First-principles data

Task: estimate the HSE03 result for orthorhombic ScNbMoGa intermetallic in Cmm2.
Answer: theoretical Eg 0.00 eV

Q: What does PBEsol give for cubic Zr6AgIn intermetallic in Pm-3?
A: The theoretical Eg is 0.00 eV.

Q: What does OFR2 give for tetragonal ordered YHg0.75Zn0.25 in P4/mmm (at p = 8 GPa)?
A: The theoretical Eg is 0.00 eV.

Q: What does PBEsol give for trigonal gallium aluminum nitride Ga2AlN3 in P3m1 (uniaxially strained by +1.5% along [0001])?
A: The theoretical Eg is 2.18 eV.
Measurements on Ga2AlN3 (alloy, P63mc) find a band gap of 4.09 eV (film, photoluminescence peak).

Q: What does GW (G0W0 from HSE06) give for sphalerite zinc selenide (uniaxially strained by -3% along [001])?
A: The theoretical Eg is 2.85 eV.
In experiments on unstrained ZnSe (F-43m), the band gap is 2.58 eV (298 K, direct).

Task: estimate the GW (G0W0 from r2SCAN) result for tetragonal Al2InP2As in I-4m2.
Answer: theoretical Eg 2.20 eV

Q: What does HSE06 give for Co2PdPtNi8 in C2/m?
A: The theoretical Eg is 0.00 eV.

Task: estimate the HSE06 result for K2NiF4-type MgRb2F4 in I4/mmm (uniaxially strained by +3% along [100]).
Answer: theoretical Eg 8.37 eV

Q: What does PBEsol give for orthorhombic PtZn2Al intermetallic in Pmmn?
A: The theoretical Eg is 0.00 eV.

Q: What does r2SCAN give for monoclinic Ta3CN2 in Cm?
A: The theoretical Eg is 0.00 eV.

Task: estimate the HSE06 result for monoclinic ordered InAs0.25P0.75 in Cm.
Answer: theoretical Eg 1.14 eV

Task: estimate the HSE06 result for LaCu4In in Cmmm.
Answer: theoretical Eg 0.00 eV

Task: estimate the HSE06+D3(BJ) result for trigonal SnZr2S5Se in P3m1.
Answer: theoretical Eg 1.19 eV

Q: What does LAK give for cubic scandium thallium carbide Sc3TlC in Pm-3m?
A: The theoretical Eg is 0.00 eV.

Task: estimate the GW (G0W0 from PBE) result for rock-salt cesium fluoride (uniaxially strained by -0.8% along [001]).
Answer: theoretical Eg 8.21 eV
Experimentally, unstrained CsF (Fm-3m) has a band gap of 10.0 eV.

Task: estimate the r2SCAN+rVV10 result for orthorhombic lanthanum nickel silicide LaNi2Si in Pmmn.
Answer: theoretical Eg 0.00 eV

Q: What does rVV10 give for hexagonal cobalt silicide Co3Si in P6_3/mmc (uniaxially strained by -2.4% along [0001])?
A: The theoretical Eg is 0.00 eV.
Experimentally, unstrained Co3Si (phase not stated) has a band gap of 0 eV (metallic, no gap).

Task: estimate the HSE06 result for tetragonal Pb4CdSSe4 in I-4m2.
Answer: theoretical Eg 1.15 eV

Q: What does GW (G0W0 from HSE06) give for tetragonal TaN (tantalum nitride) in I4_1md ((001) biaxial strain, ε = +2.4%)?
A: The theoretical Eg is 1.10 eV.
Experiment gives unstrained TaN (ε, hexagonal B35) a band gap of 0 eV (a metal, no gap).

Q: What does PBEsol give for monoclinic ordered La2Se2.5S0.5 in Pm?
A: The theoretical Eg is 0.72 eV.

Q: What does LDA give for Ga2NP in P3m1?
A: The theoretical Eg is 0.00 eV.

Q: What does LDA give for Al5N2P2As in Imm2?
A: The theoretical Eg is 1.08 eV.

Q: What does HSE06+D3 give for cubic Ne (neon) in Pm-3n?
A: The theoretical Eg is 14.42 eV.
As measured, Ne (fcc, Fm-3m) has a band gap of 21.7 eV.

Q: What does PBEsol give for monoclinic Y3ScHf4Ag4 intermetallic in Cm?
A: The theoretical Eg is 0.00 eV.

Task: estimate the PBE0+SOC result for orthorhombic bismuth copper hafnium sulfide BiCuHfS4 in Imma.
Answer: theoretical Eg 1.75 eV

Task: estimate the HSEsol result for tetragonal ordered Cs0.5Rb1.5S in P-4m2.
Answer: theoretical Eg 2.79 eV

Q: What does HISS give for cubic Nb3W5 intermetallic in Im-3m?
A: The theoretical Eg is 0.00 eV.

Task: estimate the HSE06 result for monoclinic rubidium potassium lead sulfide RbKPb2S3 in Cm.
Answer: theoretical Eg 1.91 eV

Task: estimate the optB86b-vdW result for Sc2PdCuAl4 in Amm2 (on the lattice of Y2PdCuAl4).
Answer: theoretical Eg 0.00 eV

Q: What does HSE06 give for Ba2AuO2Cl in R-3m (+1% biaxial strain in the (11-20) plane)?
A: The theoretical Eg is 3.58 eV.

Q: What does r2SCAN+D3(BJ) give for rhombohedral AcCsSeTe in R3m?
A: The theoretical Eg is 2.33 eV.

Task: estimate the LDA result for IrPdO4 in Cmmm.
Answer: theoretical Eg 0.00 eV